## MgZnSeTe [Cc]
BEEF-vdW results
formation energy from the elements: -0.82 eV/atom

## La2CuZnN [P4/mmm]
PBEsol results
average DOS within approximately ±0.4 eV of the Fermi level: 0.622 states/eV per atom
G_VRH: 45.70 GPa
isotropic Young's modulus in the Voigt–Reuss–Hill (VRH) scheme: 116.8 GPa
elastic stiffness c11: 158.8 GPa
elastic stiffness c12: 41.73 GPa
elastic stiffness c13: 54.72 GPa

## Mg2Sc2Au4B [I4/mmm]
MGGAC results
average DOS within approximately ±0.2 eV of the Fermi level: 0.531 states/eV per atom

## 1T-tin diselenide [P-3m1]
r2SCAN+D3(BJ) results
remark: without LO-TO splitting
ω_max(Γ): 251 cm^-1

## MgGaTlSe2Te2 [C2], +3% shear strain between [001] and [010]
PBEsol results
strain energy per atom: 1.504 meV atom⁻¹
shear stress component: 0.540 GPa

## TiCoGe [P-62m]
LDA results
mean atomic volume: 12.9 Å³ per atom

## KAu2 [Imma]
r2SCAN results
mean atomic volume: 25.3 Å³ per atom
lab value: KAu2 (P63/mmc): volume = 22.34 Å³/atom (diffraction)

## Ra2ZrSnO6 [Fm-3m], +2% biaxial strain in the (001) plane
PBEsol results
strain energy per atom: 10.71 meV atom⁻¹
average in-plane stress (tensile positive): 5.604 GPa

## FeNi2Te4 [C2/m], +1% biaxial strain in the (001) plane
r2SCAN results
maximum first-shell bond length around iron: 2.827 Å
out-of-plane strain normal to (001): -0.678 %

## PbZn4S3Se2 [C2/m]
r2SCAN results
calculated bandgap energy: 0.31 eV

## BaCaZn2Ga2 [P-3m1]
PBEsol results
lowest optical-branch frequency at the BZ center (negative for an imaginary mode): 58.04 cm^-1
basal-plane resistivity due to electron-phonon scattering at 300 K: 35.74 μΩ cm
phonon contribution to the c-axis resistivity at 300 K: 39.33 μΩ cm
electron-phonon interaction constant lambda: 0.358
mean free path of electrons at 300 K: 6.862 nm

## Ac3LuO6 [Cm]
r2SCAN results
incompressibility: 82 GPa

## HgZnSSe [Pmm2]
PBEsol+D3(BJ) results
mean atomic volume: 22.8 Å³ per atom

## Ga5PAsSb3 [R3m], +1.6% biaxial strain in the (10-10) plane, other dimensions held
r2SCAN0+SOC results
strain energy per atom: 6.791 meV atom⁻¹
average in-plane stress (tensile positive): 2.573 GPa

## Ti4InO2S [P-6m2], on the lattice of Ti4InN2S
PBEsol results
calculated bandgap energy: 0.00 eV

## Cu2MgGeTe4 [I-42m]
PBEsol results
G_VRH: 19.53 GPa
isotropic Young's modulus in the Voigt–Reuss–Hill (VRH) scheme: 52.01 GPa
elastic stiffness c11: 68.71 GPa
elastic stiffness c12: 44.84 GPa
elastic stiffness c13: 42.79 GPa
elastic stiffness c33: 66.13 GPa

## BeZnI4 [I222]
rVV10 results
mean atomic volume: 35.8 Å³ per atom

## CaLaPdZn [Amm2]
MACE-MPA-0 (machine-learned potential) results
lowest optical-branch frequency at the BZ center (negative for an imaginary mode): 71.55 cm^-1

## lithium hexafluoroniobate [Fm-3m]
r2SCAN results
mean atomic volume: 14.8 Å³ per atom

## HfTiGe2O8 [I-4]
r2SCAN results
static dielectric constant ε0: 22.6

## YNi3Ag2 [P6/mmm]
SevenNet-l3i5 (machine-learned potential) results
incompressibility: 125 GPa

## MnP-type nickel monosilicide
r2SCAN+rVV10 results
calculated bandgap energy: 0.00 eV
lab value: band gap = 0 eV (a metal, no gap)

## HfZrHg2 [P4mm]
WC results
average DOS within approximately ±0.2 eV of the Fermi level: 0.908 states/eV per atom
mean Fermi speed: 3.618 10⁵ m/s

## ZnGa2SnN4 [I-4]
r2SCAN results
electron band mass: 0.12 m0

## CaLa2Se3 [P-3m1]
r2SCAN+SOC results
average DOS within approximately ±0.2 eV of the Fermi level: 0.433 states/eV per atom

## BaWSe4 [I41/amd], +2% biaxial strain in the (001) plane
SCAN+rVV10 results
calculated lowest direct bandgap: 1.321 eV

## V6Mo3Al2Zn [Immm]
MACE-MPA-0 (machine-learned potential) results
lowest optical-branch frequency at the BZ center (negative for an imaginary mode): 92.18 cm^-1

## Na3TaS2Se2 [Fmm2]
r2SCAN results
mean atomic volume: 24.7 Å³ per atom

## V2Se [P4/nmm], on the lattice of V2Te
vdW-DF3-opt1 results
average DOS within approximately ±0.2 eV of the Fermi level: 0.863 states/eV per atom

## SrLa2S2F4 [I4/mmm]
PET-MAD-S 1.6 (machine-learned potential) results
incompressibility: 89 GPa

## RbZnGaBr6 [P312], on the lattice of RbZnInBr6
RS-DDH results
calculated lowest direct bandgap: 4.842 eV

## In4GaAsSb4 [R3m], at 1.5 GPa
PBEsol results
calculated bandgap energy: 0.00 eV